DFT results

ZrSiC2 [P3m1], biaxially strained by +2% in the (0001) plane
functional: DFT-PBEsol
elastic strain energy: 9.324 meV/atom
average in-plane stress (tensile positive): 5.743 GPa

MoVTe4 [P-3m1], biaxially strained by -2% in the (0001) plane
functional: rev-vdW-DF2
mean atomic volume: 25 Å^3/atom

Nb3Co8Ni [P3m1], at 12 GPa
functional: DFT-r2SCAN
near-Fermi-level density of states (DOS, window half-width ≈ 0.4 eV): 1.085 states/eV per atom
degree of spin polarisation around E_F: -30.53 %
maximum local spin moment: 1.408 μB

ZrMnGaC [P-6m2]
functional: PET-OMat-S (machine-learned potential)
elastic constant C44: 91.43 GPa
Poisson's ratio (Voigt–Reuss–Hill average): 0.258
longitudinal sound speed in the polycrystalline material: 5.928 km s⁻¹
polycrystalline shear wave velocity: 3.385 km s⁻¹
θ_D from elastic constants: 465.0 K

Ru2Co5 [R-3m]
functional: DFT-r2SCAN
cell parameter a: 2.585 angstrom
cell parameter along the c axis: 43.20 angstrom
crystallographic density D_x: 9.901 g/cm^3
average nearest-neighbor distance: 2.511 angstrom

Ba3Sr3Pb2SbGe3 [C2]
functional: WC
calculated bandgap: 0.0 eV

ordered Si0.125Ge0.875 [P-4m2], -1.5% uniaxial strain parallel to [001]
functional: DFT-r2SCAN
mean ε_trans: 0.404 %

B2 NiTi, under 4 GPa
functional: DFT-HSE06
mean atomic volume: 13 Å^3/atom
experiment: NiTi (P21/m) at ambient pressure: volume 13.69 Å³/atom (diffraction)